Simulation summary

| Compound | Symmetry | experimental value | Functional | Result |
|---|---|---|---|---|
| GeP (germanium phosphide) | P-3m1 | GeP (C2/m): band gap = 0.9 eV | DFT-HSE06 | calculated smallest direct gap 1.34 eV; calculated energy gap including spin-orbit interaction 0.36 eV; calculated min. direct gap (incl. SOC) 1.33 eV |
| Ac2PH2I | P-3m1 | - | DFT-HSE06 | calculated smallest direct gap 2.44 eV; calculated energy gap including spin-orbit interaction 2.19 eV; calculated min. direct gap (incl. SOC) 2.40 eV |
| TlIrCl6 | C2 | - | DFT-HSE06 | calculated smallest direct gap 2.29 eV; calculated energy gap including spin-orbit interaction 2.06 eV; calculated min. direct gap (incl. SOC) 2.12 eV |
| Sr3Co2O4Cl2 | I4/mmm | - | GW (G0W0 from r2SCAN) | calculated smallest direct gap 2.12 eV; calculated energy gap including spin-orbit interaction 2.11 eV; Z_VBM 0.65; QP weight at the CBM 0.67 |